hexagonal titanium diboride | SevenNet-0 (machine-learned potential) | ΔHf: -1.10 eV atom⁻¹ [experimental value: formation enthalpy -77.4 kcal/mol (298 K, oxygen bomb calorimetry)]
ZrNb5N6 (space group Cmmm), at 12 GPa | PBE | average DOS within approximately ±0.4 eV of the Fermi level: 0.440 states/eV per atom
Mo4S4SeTe3 (space group Pm), -0.5% biaxial strain in the (001) plane | PBE+D3(BJ) | V/N: 20.4 Å³ per atom
Tl2TeCl6 (space group Fm-3m), [001] axis strained uniaxially by -1% | LDA | me*: 0.42 m_0
Ge5C3 (space group P3m1) | GFN1-xTB (tight binding) (remark: without LO-TO splitting) | ω_max(Γ): 1016 cm⁻¹
Sr2AgCrO4 (space group P4/mmm) | PBE (remark: not the ground state) | average DOS within approximately ±0.2 eV of the Fermi level: 0.231 states/eV per atom | electron spin polarization in an energy window around EF: 75.41 % | maximum local spin moment: 2.993 Bohr magnetons
L12 NiAu3, [110] axis strained uniaxially by +3% | PBE | theoretical bandgap energy: 0.00 eV
TiAlC2 (space group P4/mmm) | PBE (remark: without LO-TO splitting) | ω_max(Γ): 584 cm⁻¹
ZnGe2SiO5 (space group P3m1) | rVV10 | V/N: 13.3 Å³ per atom
In4Se3S (space group R3m), at 2 GPa | CHGNet 0.3.0+D3(BJ) (machine-learned potential) | V/N: 26.5 Å³ per atom
Mg2CrWO8 (space group Amm2) | CHGNet 0.3.0 (machine-learned potential) | min. optical phonon freq. at Γ (imag. as negative): 75.85 cm⁻¹
HfZrGe2O8 (space group C2/m), [010] axis strained uniaxially by +1.5% | AM05 | theoretical bandgap energy: 1.25 eV
In3GaNSb3 (space group Pmm2) | PET-OMAD-S (machine-learned potential) | min. optical phonon freq. at Γ (imag. as negative): 32.82 cm⁻¹
CdI2-type hafnium diselenide, biaxial ε∥ = +2%, (0001) plane | LDA | V/N: 24.1 Å³ per atom
In2CTe (space group R3m), biaxial ε∥ = +0.5%, (0001) plane | PBEsol | average DOS within approximately ±0.2 eV of the Fermi level: 0.018 states/eV per atom | energy difference ΔE with respect to the unstrained lattice: 0.463 meV atom⁻¹ | average in-plane stress (σxx + σyy)/2 (tensile > 0): 0.671 GPa
TmCo2Si2 (space group I4/mmm) | SCAN | average DOS within approximately ±0.2 eV of the Fermi level: 0.778 states/eV per atom | electron spin polarization in an energy window around EF: -49.89 % | maximum local spin moment: 1.759 Bohr magnetons
InGaAl2O6 (space group R3), [0001] axis strained uniaxially by +0.8% | PBE | theoretical lowest direct bandgap: 3.047 eV
Ta5Nb5Si6 (space group I-4), +1.6% biaxial strain in the (001) plane | PBE | average DOS within approximately ±0.4 eV of the Fermi level: 0.411 states/eV per atom | energy difference ΔE with respect to the unstrained lattice: 9.763 meV atom⁻¹ | average in-plane stress (σxx + σyy)/2 (tensile > 0): 6.092 GPa
MnSbS2Br (space group C2/m), spin polarisation off | PBEsol | E − EFM (FM-initialized reference): 910.2 meV per Mn atom
TaWMo2P4 (space group Amm2) | AM05 | ΔHf: -0.75 eV atom⁻¹
PtCoPd (space group I4mm) | LDA | average DOS within approximately ±0.2 eV of the Fermi level: 1.023 states/eV per atom | mean magnitude of the group velocity on the Fermi surface: 3.649 10⁵ m/s | electron spin polarization in an energy window around EF: -61.99 % | maximum local spin moment: 2.053 Bohr magnetons
MgZnO2 (space group R3m), biaxial ε∥ = -2.25%, (10-10) plane | PBEsol | theoretical lowest direct bandgap: 1.583 eV [experimental value: MgZnO2 (alloy, P63mc): band gap 4.5 eV (film)]
Ge2Si5C5 (space group Cm) | PET-OMAD-S (machine-learned potential) | ΔHf: 0.54 eV atom⁻¹
Si3Ge5 (space group P3m1) | PBE0 | theoretical lowest direct bandgap: 1.745 eV